Calculated properties

molybdenum monoarsenide in P6$_{3}$/mmc; r²SCAN+rVV10; average DOS within approximately ±0.2 eV of the Fermi level 0.458 states/eV per atom; average v$_{F}$ 5.693 10⁵ m/s
ZnCdS$_{2}$ in P3m1, under biaxial strain of -1.2% in the (0001) plane; DFT-PBE; strain energy per atom 2.463 meV atom⁻¹; ⟨σ$_{∥}$⟩ (tension positive) -1.317 GPa
Cs$_{2}$SiCl$_{2}$F$_{4}$ in I4/mmm, under biaxial strain of +0.5% in the (110) plane; DFT-r2SCAN; out-of-plane strain ε$_{⊥}$ for the (110) orientation -0.380 %
In4PAs3 in I-42m; PET-OMAD-S (machine-learned potential); bulk modulus B 55 GPa
GaCu$_{2}$BS$_{4}$ in I$\bar{4}$; MACE-MPA-0+D3(BJ) (machine-learned potential); lowest optical phonon frequency at Γ (imaginary shown as negative) 82.41 cm^-1
SnZrS$_{2}$Se$_{2}$ in P$\bar{3}$m1; PBE+D3(BJ); mean atomic volume 23.7 Å^3/atom
D022 Pd$_{3}$Ta; DFT-PBEsol; ρ$_{0λ}$ within the basal plane 13.95 10⁻¹⁶ Ω m²; product of resistivity and electron mean free path along the c direction 16.86 10⁻¹⁶ Ω m²
Al$_{4}$SbAs$_{3}$ in P$\bar{4}$3m; DFT-PBEsol (remark: doubtful); mean clamped-ion dielectric constant 10.69; orientationally averaged refractive index in the long-wavelength limit 3.269
Fe2PtPd3Ni6 in Pmm2; MACE-MPA-0 (machine-learned potential) (remark: without LO-TO splitting); ω$_{max}$(Γ) 243 cm^-1
Zr$_{3}$HfSe$_{8}$ in P$\bar{4}$3m, at a pressure of 1 GPa; DFT-PBEsol; calculated energy band gap 0.41 eV
tungsten trioxide in Pm$\bar{3}$m; LAK; mean atomic volume 13.9 Å^3/atom; vs experiment: WO3 (P21/c): volume = 13.24 Å³/atom (diffraction)
La2FeAlO6 in P4/mmm; DFT-PBEsol; average DOS within approximately ±0.2 eV of the Fermi level 0.264 states/eV per atom; spin polarization P close to the Fermi level -55.77 %
In$_{2}$AsSb in P$\bar{4}$m2; DFT (LDA); E$_{form}$ -0.13 eV/atom
SnSi$_{7}$C$_{8}$ in Cm; DFT-PBEsol; m$_{h}$* (harmonic average over directions) 0.685 m₀
Sc5Al3N8 in R-3m, -4.5% uniaxial strain along [1-100], other dimensions held; DFT-r2SCAN; mean distance to the closest neighbouring atom 2.080 Å; minimum distance from Sc to its nearest neighbors 2.165 Å; longest Sc bond length in the first coordination shell 2.199 Å
NiPtFe$_{6}$ in P4/mmm, under biaxial strain of -1% in the (001) plane; DFT-PBEsol; average DOS within approximately ±0.2 eV of the Fermi level 1.001 states/eV per atom; spin polarization P close to the Fermi level -56.01 %; maximum local spin moment 2.659 μB
Cu$_{3}$S$_{4}$ in Fd$\bar{3}$m; DFT-r2SCAN; average DOS within approximately ±0.4 eV of the Fermi level 0.784 states/eV per atom
Fe$_{3}$TiGe$_{8}$ in C222; DFT (LDA); mean atomic volume 14.1 Å^3/atom
ZrTa3Si4 in Pm, at 2 GPa; DFT (LDA); mean atomic volume 15.2 Å^3/atom
PbSi5C2Ge4 in Cm; DFT-r2SCAN; mean bond length between the Pb site and its 3 nearest neighbours 2.345 Å
Ni$_{9}$Fe$_{2}$Mn in Cmmm, at a pressure of 6 GPa; DFT (LDA); net magnetization 1.15 μB per atom
fluorite ceria, [110], [001] shear strain component = +1.5%; DFT-PBE; static dielectric constant ε$_{0}$ 32.2; vs experiment: unstrained CeO2 (Fm-3m): static permittivity = 22 (ceramic)
bronze-phase titanium dioxide; GFN1-xTB (tight binding) (remark: doubtful); m$_{h}$* (harmonic average over directions) 3.048 m₀; vs experiment: TiO2 (anatase, I41/amd): hole mass = 0.8 m_e
B$_{4}$N$_{3}$P in Cm; DFT-r2SCAN; E$_{form}$ -0.63 eV/atom
1T-hafnium disulfide; r²SCAN+D3(BJ)-ATM; mean atomic volume 22.6 Å^3/atom
CuAu-I-type Ga$_{2}$SbAs, under biaxial strain of +0.8% in the (110) plane; MACE-MPA-0 (machine-learned potential); mean atomic volume 26.9 Å^3/atom
Al5Co2MnNi2 in P4/mmm; DFT-PBE; calculated energy band gap 0.00 eV
CsCl-type PtSc; DFT-r2SCAN; mean atomic volume 17.8 Å^3/atom; vs experiment: volume = 17.45 Å³/atom (diffraction)
MoAlN$_{2}$ in P$\bar{3}$m1; DFT-r2SCAN; ρ$_{calc}$ 6.822 g cm⁻³; mean distance to the closest neighbouring atom 2.055 Å; cell length a 2.833 Å; c-axis length 5.286 Å; mean bond length between the Al site and its 6 nearest neighbours 2.004 Å
NbZrCN in P4/mmm, ordered, space group P4/mmm, 67% unlike pairs; DFT-PBE; mean atomic volume 11.8 Å^3/atom
WTiO$_{5}$ in Pmn2$_{1}$, under biaxial strain of +0.5% in the (010) plane; PET-OMat-S (machine-learned potential); strain energy per atom 0.914 meV atom⁻¹; ⟨σ$_{∥}$⟩ (tension positive) 2.107 GPa
AlInO$_{3}$ in R3, under biaxial strain of +2.25% in the (0001) plane; DFT-PBE (remark: doubtful); m$_{h}$* (harmonic average over directions) 2.903 m₀